Computed values

AuK$_{2}$P [Cmcm, no. 63] by DFT-r2SCAN → mass per unit volume 4.55 g/cm3, decomposition energy ΔE$_{d}$ (compound minus competing phases) -60 meV per atom, crystal binding energy relative to isolated atoms 2.73 eV atom⁻¹
Ta5Mn3 [P4/mmm], (111) surface, no spin by DFT-r2SCAN → γ$_{surf}$ 3.19 J/m2
ZnBa$_{2}$Si$_{2}$O$_{7}$ [P$\bar{4}$2$_{1}$m, no. 113] by r2SCAN+U → E$_{form}$ -3.08 eV atom⁻¹
Nb$_{4}$TiBa$_{3}$O$_{15}$ [Pc, no. 7] by DFT-r2SCAN → bulk modulus K 125 GPa
SnCr$_{4}$S$_{8}$ [F$\bar{4}$3m, no. 216] by DFT-r2SCAN → atomic volume 19.7 Å³ per atom
ZnMgSeS [P3m1, no. 156], temperature: 300 by DFT-HSE06 → κ$_{L}$,c (300 K, BTE, HSE06) 12.87 W/m-K
Na2Te2O7 [Imma], (121) surface by DFT-r2SCAN (remark: may be polar) → γ$_{surf}$ 1.15 J/m2
zinc-blende InP [F-43m], (210) surface by r2SCAN+rVV10 → γ$_{surf}$ 1.06 J/m2; vs measured: InP (F-43m): surface energy = 0.86 J/m² ((110) face, fracture surface energy)
Zr2TcRu [Fm-3m] by DFT-r2SCAN → E$_{form}$ -0.59 eV atom⁻¹
AlCuY [P$\bar{6}$2m, no. 189] by DFT-r2SCAN → modulus of rigidity 45 GPa, Young modulus 116 GPa
KPO$_{2}$F$_{2}$ [Pnma, no. 62] by DFT-HSE06 → calculated direct band gap 7.42 eV
Ba2ZnTeO6 [Fm-3m] by DFT-r2SCAN → lattice thermal conductivity along the most conductive direction at 300 K (BTE, r2SCAN) 4.45 W/m-K
ZnZr$_{2}$ [I4/mmm, no. 139] by DFT-r2SCAN → electron-phonon resistivity at 300 K 52.3 μΩ-cm
ZnThAsN [P4/nmm, no. 129], start: r²SCAN by G₀W₀@r2SCAN → min. E$_{g}$^dir (G0W0, r2SCAN start) 1.20 eV, E$_{g}$,dir − E$_{g}$ (G0W0 on r2SCAN) 0.00 eV
Sc$_{3}$Se$_{4}$ [Cmmm, no. 65] by phonons alone in r2SCAN, at 300 K → conduction-electron mean free path at 300 K calculated with r2SCAN plus any correction for spin-orbit interaction 9.2 nm, r2SCAN electron-phonon resistivity at 300 K, SOC-corrected where applicable 28.57 μΩ-cm
Ir3Ge5 [P21/c] by DFT-HSE06 → calculated direct band gap 0.95 eV, calculated band gap with SOC 0.82 eV
ZnHg$_{3}$S$_{4}$ [P$\bar{4}$3m, no. 215] by DFT-HSE06 → calculated E$_{gap}$ 1.04 eV
Sc$_{4}$Ge$_{3}$ [I$\bar{4}$3d, no. 220] by DFT-HSE06 → E$_{form}$ -0.92 eV atom⁻¹
SnBeAg$_{2}$S$_{4}$ [I$\bar{4}$2m, no. 121] by r2SCAN+rVV10 → mass per unit volume 4.70 g/cm3, decomposition energy ΔE$_{d}$ (compound minus competing phases) 51 meV per atom, crystal binding energy relative to isolated atoms 3.76 eV atom⁻¹
LiInO2 [I41/amd] by an optimally tuned hybrid with spin-orbit coupling → calculated E$_{gap}$ 4.36 eV; vs measured: optical gap = 4.0 eV (from a Tauc plot, at an unstated temperature, by diffuse reflectance, on a powder)
K2Cu3US5 [Cmcm] by r2SCAN+rVV10 → minimum plasma energy over polarizations 0.05 eV, intermediate principal plasma energy normalized to the largest 0.04, α$_{sol}$ (flat surface) 77 %, T$_{vis}$ (daylight, 10 nm thick film) 64 %, localized surface plasmon resonance quality factor −ε$_{1}$/ε$_{2}$ at 633 nm 0.00, 633 nm reflectivity 25 %
Ti$_{11}$O$_{18}$ [P1, no. 1], wavelength: 633, thickness: 10 by DFT-r2SCAN → minimum plasma energy over polarizations 0.94 eV, intermediate principal plasma energy normalized to the largest 0.83, width of the transparency window above the lowest plasmon 1.57 eV, 633 nm reflectivity 51 %, localized surface plasmon resonance quality factor −ε$_{1}$/ε$_{2}$ at 633 nm 0.67, lightness L* 69
Cu$_{2}$BaKTe$_{4}$ [I4mm, no. 107] by DFT-PBEsol → mass per unit volume 6.01 g/cm3, decomposition energy ΔE$_{d}$ (compound minus competing phases) 20 meV per atom, DOS at E$_{F}$ 0.24 per eV per atom
ZnSr$_{2}$AsN [P2$_{1}$/m, no. 11] by r2SCAN+rVV10 → magnetic moment per atom 0.00 Bohr magnetons per atom